DFT results

| Compound | Symmetry | System | lab value | Theory | Remark | Result |
|---|---|---|---|---|---|---|
| Mg3Al2Si3O12 | Ia-3d | - | formation enthalpy = -6282.1 kJ/mol (pyrope, 298 K) | DFT (PBE) | - | formation energy -2.82 eV/atom |
| γ-CsPbI3 | Pnma | on the r2SCAN+rVV10 structure | - | hybrid DFT (HSE06) | - | theoretical band gap 2.31 eV |
| Aurivillius-phase SrBi2Nb2O9 | Cmc2_1 | - | - | revTPSS | without LO-TO splitting | highest zone-center phonon frequency 867 cm-1 |
| K2EuGeSe5 | P21/c | - | - | r2SCAN+D4 | - | net magnetic moment 0.78 μB/atom |
| antifluorite Mg2Pb | - | - | shear modulus = 28.4 GPa (Voigt average from measured stiffnesses), Young's modulus = 68.2 GPa, Poisson's ratio = 0.21, C11 = 71.7 GPa, C12 = 22.1 GPa | PBE0 | - | isotropic shear modulus 32.2 GPa; isotropic Young's modulus 77.0 GPa; isotropic Poisson's ratio 0.197; elastic constant C11 79.2 GPa; elastic constant C12 23.9 GPa; elastic constant C13 23.9 GPa |
| MgAl2O4 spinel | Fd-3m | - | formation enthalpy = -2300.3 kJ/mol (spinel, 298 K, assessed for consistency with phase equilibria) | B3LYP | - | formation energy -3.34 eV/atom |
| hexagonal perovskite Ba5Nb4O15 | - | structure from r2SCAN relaxation | band gap = 3.91 eV (powder, diffuse reflectance onset) | r2SCANh | - | theoretical band gap 3.99 eV |
| A15 Nb3Sn | Pm-3n | - | a = 5.292 Å (β-W type, sintered at 1000 C) | r2SCAN+D3 | - | lattice constant a 5.276 Å |
| NaCl-type CaTe | - | - | a = 6.345 Å (rocksalt) | DFT (r2SCAN) | - | lattice constant a 6.381 Å |
| BaV2O6·H2O | P212121 | - | - | BLYP, Reuss's bound, as under hydrostatic pressure | it relaxed far from the starting structure | bulk modulus 14 GPa |
| mixed-valence perovskite CsAuI3 | - | - | volume = 41.49 Å³/atom (297 K, diffraction) | DFT (PBEsol) | - | volume 39.6 Å³/atom |
| Cu3Mg(OH)6Cl2 | P-3m1 | - | volume = 10.88 Å³/atom (293 K, diffraction) | DFT (PBEsol) | - | volume 10.6 Å³/atom |
| CsNbB2O6 | Pmn2_1 | structure from r2SCAN relaxation | - | hybrid DFT (HSE06) | - | theoretical band gap 4.82 eV |
| C15 Laves phase CeIr2 | - | - | - | r2SCAN-L | - | formation energy -0.84 eV/atom |
| CsTi3Bi5 | P6/mmm | - | - | revTPSS, Reuss's bound, as under hydrostatic pressure | - | bulk modulus 17 GPa |
| rock-salt YN | Fm-3m | - | volume = 14.65 Å³/atom (diffraction) | HSE06+D3 | - | volume 14.1 Å³/atom |
| sillenite Bi12TiO20 | - | - | C11 = 112 GPa (295 K, piezoelectric resonance), C44 = 24 GPa (295 K) | DFT (r2SCAN) | - | isotropic Young's modulus 81.2 GPa; elastic constant C11 126 GPa; elastic constant C33 126 GPa; elastic constant C44 23.6 GPa; elastic constant C66 23.6 GPa |
| rock-salt RbH | Fm-3m | - | formation enthalpy = -55 kJ/mol (rock salt, 298 K) | PBE0 | - | formation energy -0.20 eV/atom |
| CaBi2 | Cmcm | - | a = 4.696, b = 17.081, c = 4.611 Å (orthorhombic ZrSi2 type, 300 K, powder XRD, on the paper's own axes) | hybrid DFT (HSE06) | - | lattice constant a 4.783 Å; lattice constant b 17.137 Å; lattice constant c 4.527 Å |
| pyrite CoS2 | - | - | - | rVV10 | - | elastic constant C33 193 GPa; elastic constant C44 67.1 GPa; elastic constant C66 67.1 GPa |
| Nb2AlC MAX phase | - | - | - | PBE0 | - | elastic constant C33 327 GPa; elastic constant C44 154 GPa; elastic constant C66 125 GPa |
| ZrCl3 | P6_3/mcm | - | - | PBE+D3 | - | spin moment of Zr 0.00 μB |
| hexagonal MgB2 | - | - | a = 3.086, c = 3.524 Å (hexagonal AlB2-type, ceramic, X-ray diffraction) | DFT (r2SCAN) | - | lattice constant a 3.067 Å; lattice constant c 3.502 Å |
| cubic KNbO3 | - | - | C44 = 90 GPa (cubic, high-temperature cubic phase) | BLYP | - | elastic constant C33 354 GPa; elastic constant C44 91.3 GPa; elastic constant C66 91.3 GPa |
| Ge | - | structure from r2SCAN relaxation | - | mTASK | - | theoretical band gap 0.82 eV |
| hexagonal InGaO3 | P63/mmc | - | volume = 11.42 Å³/atom (diffraction) | vdW-DF2 | - | volume 12.6 Å³/atom |
| Rh2S3 | Pbcn | structure from r2SCAN relaxation | band gap = 0.8 eV (orthorhombic, thermal gap) | LC-ωPBE | - | theoretical least direct gap 5.43 eV |
| CePt | Cmcm | - | volume = 23.78 Å³/atom (diffraction) | r2SCAN0 | - | volume 24.6 Å³/atom |
| ZnSnSb2 | I-42d | - | - | B3LYP | - | volume 33.3 Å³/atom |
| CsCuS6 | P-1 | - | band gap = 2.2 eV | HSE06+D3 | - | theoretical band gap 1.93 eV |
| orthorhombic Cs2SO4 | - | - | volume = 20.13 Å³/atom (diffraction) | BEEF-vdW | - | volume 22.1 Å³/atom |
| TiRh3 | Pm-3m | - | a = 3.821 Å (AuCu3 type) | r2SCANh | - | lattice constant a 3.807 Å |